Computed values

* C2GeSi9 in P3m1: PBEsol (remark: without LO-TO splitting) highest optical phonon frequency at Γ 716 cm⁻¹
* intermetallic PdAg5 in #65, (100) in-plane biaxial strain of +2.4%, no out-of-plane cell relaxation: PET-MAD-S 1.6 (machine-learned potential) (remark: without LO-TO splitting) highest optical phonon frequency at Γ 145 cm⁻¹
* thallium cadmium chloride (Tl3Cd2Cl7) in #139: r²SCAN (remark: without LO-TO splitting) highest optical phonon frequency at Γ 257 cm⁻¹
* Ag7Sn in Fm-3m, +1% biaxial strain in the (111) plane: r²SCAN (remark: without LO-TO splitting) highest optical phonon frequency at Γ 161 cm⁻¹
* gold silver chloride (AuAgCl6) in #148: PBEsol+D3(BJ)-ATM (remark: without LO-TO splitting) highest optical phonon frequency at Γ 314 cm⁻¹
* hydrogen in #139, P = 1 GPa: r²SCAN+D3(BJ) (remark: without LO-TO splitting) highest optical phonon frequency at Γ 4403 cm⁻¹ [measured: H2 (P63/mmc) at ambient pressure: highest zone-centre phonon = 4150 cm⁻¹ (coherent Raman spectroscopy of the Q1(0) vibron)]
* intermetallic V3Zn6Al2Ga in #12, P = 8 GPa: r²SCAN (remark: without LO-TO splitting) highest optical phonon frequency at Γ 388 cm⁻¹
* intermetallic VPt2Al in #225: HSE06 (remark: without LO-TO splitting) highest optical phonon frequency at Γ 267 cm⁻¹
* Ta4InC2P in P-6m2: HSEsol (remark: without LO-TO splitting) highest optical phonon frequency at Γ 684 cm⁻¹
* Al2Zn3S5Se in #146: MACE-MPA-0 (machine-learned potential) (remark: without LO-TO splitting) highest optical phonon frequency at Γ 405 cm⁻¹
* LiZrSe2 in P-3m1: MACE-MPA-0 (machine-learned potential) (remark: without LO-TO splitting) highest optical phonon frequency at Γ 304 cm⁻¹
* SnSi5 in Imm2: PBEsol (remark: without LO-TO splitting) highest optical phonon frequency at Γ 497 cm⁻¹